Computed values

[DFT (r2SCAN)] Y3Au2Ga4 [C2/m]: number of 4p electrons per gallium atom in filled states = 2.4, E_F-referenced center of mass of the occupied Ga 4p partial DOS = -2.95 eV
[DFT (r2SCAN)] Ni4AuS8 [F-43m]: average net Bader charge per Ni atom = 0.74 e, average net Bader charge per Au atom = 0.26 e, average net Bader charge per S atom = -0.40 e
[DFT (r2SCAN)] CaAl₂Si₂ [P6₃/mmc, #194]: Ca 3d PDOS at E_F (states/eV/Ca atom) = 0.14, Al 3p PDOS at E_F (states/eV/Al atom) = 0.050, Si 3p PDOS at E_F (states/eV/Si atom) = 0.18
[r2SCAN+rVV10] CrTi2Te6 [P-3m1]: saturation magnetic polarisation J_s = 0.12 T, degree of spin polarisation at the Fermi energy = 16 %
[DFT (r2SCAN)] Ba₂BiO₄ [I4/mmm, #139]: number of 5p electrons per barium atom in filled states = 5.9, E_F-referenced center of mass of the occupied Ba 5p partial DOS = -12.78 eV, number of 6s electrons per bismuth atom in filled states = 1.4, E_F-referenced center of mass of the occupied Bi 6s partial DOS = -9.22 eV, number of 6p electrons per bismuth atom in filled states = 1.2, E_F-referenced center of mass of the occupied Bi 6p partial DOS = -5.21 eV
[r2SCAN+rVV10] LaSAt [R3̄m, #166]: m_e* in the ab plane = 0.94 m_0, c-axis electron effective mass = 15 m_0
[hybrid DFT (HSE06)] Ca2GeSe4 [P21]: computed energy gap = 2.43 eV
[r2SCAN+rVV10] C₃H₄Cl₂CuN₂S [P2₁/c, #14]: C11 = 17.4 GPa, C12 = 16.9 GPa, C13 = 18.8 GPa, C22 = 30.6 GPa, C23 = 21.5 GPa, C33 = 52.0 GPa
[DFT (r2SCAN)] Li3Ce2MnSe6 [C2/m]: formation enthalpy = -1.61 eV atom⁻¹
[DFT (r2SCAN)] YPtGa₆ [P4/mmm, #123]: elastic shear modulus = 22.5 GPa, Young's modulus = 62.5 GPa, Poisson's ratio (μ) = 0.39, density ρ = 7.93 g/cm³, B = 94.0 GPa, universal anisotropy = 0.43
[DFT (r2SCAN)] ErFe2B2 [I4/mmm]: volume = 11.3 Å^3/atom [lab value: volume = 11.60 Å³/atom (diffraction)]
[DFT (r2SCAN)] Y₂Ni₂Pt₅Zn [P4/mbm, #127]: D(E_F) with spin-orbit interaction = 0.58 per eV per atom, binding energy per atom relative to free atoms (SOC included) = 5.26 eV atom⁻¹